Computed values

intermetallic Au2SnBi (space group P-6m2), P-6m2-type order, 100% pairs of dissimilar atoms; BEEF-vdW; volume 26 Å³ per atom
AgIrPt4Al8 (space group P2/m); SCAN; density of states within about 0.4 eV of the Fermi level 0.246 states/eV per atom
Co3Ag2Cu2 (space group Cm), at 5 GPa; MVS; net moment 0.8 μB per atom
zirconium molybdenum tin sulfide ZrMo2SnS8 (space group P2/m), pressure: 4 GPa; r2SCAN+rVV10; volume 19 Å³ per atom
CoNi12Au3 (space group P4/mmm), on the lattice of CoNi12Cu3; r2SCAN; elastic constant C13 288.4 GPa; elastic constant C33 434.3 GPa; elastic constant C44 164.1 GPa; largest spin moment on one atom 2.030 μB; Poisson's ratio (Hill average) 0.342; longitudinal speed of sound in a polycrystal 6.125 km/s
magnesium tin bromide MgSnBr6 (space group P312); r2SCAN; elastic Debye temperature 207.0 K
BaSrZn6In (space group P-3m1), P-3m1 order with 0% unlike pairs; r2SCAN; density of states within about 0.4 eV of the Fermi level 0.446 states/eV per atom; energy relative to the P3m1 order -5.198 meV/atom
B4BiAsSb2 (space group Amm2), biaxially strained by -1.6% in the (001) plane; PET-OMat-S (machine-learned potential); energy relative to the unstrained cell 5.943 meV/atom; mean in-plane stress, positive in tension -3.393 GPa
Cd3HgS2Te2 (space group R3m); WC; volume 30 Å³ per atom
hafnium tin sulfide HfSnS4 (space group C2/m), biaxially strained by +3% in the (100) plane; HSE06+D3; computed band gap 0.9 eV
intermetallic Pd8Al (space group I4/mmm), pressure: 3 GPa; r2SCAN; change in volume -1.550 %
ordered In0.25Al0.75N (space group Pm), biaxially strained by +2% in the (001) plane; HSE06@PBE; computed smallest direct gap 3.222 eV
intermetallic MnGa4 (space group Im-3m); HSE06 (remark: not the ground state); net moment 0.2 μB per atom
BeAg2GeS4 (space group I-42m), using the BeAg2SnS4 cell parameters; r2SCAN; bulk modulus 52 GPa
barium silver tin selenide BaAg2SnSe4 (space group I-42m); r2SCAN; volume 28 Å³ per atom [lab value: BaAg2SnSe4 (I222): volume = 27.81 Å³/atom (298 K, diffraction)]
Mg3CdPbSeTe4 (space group Cm), using the Mg3CdHgSeTe4 cell parameters; PBEsol; computed band gap 1.5 eV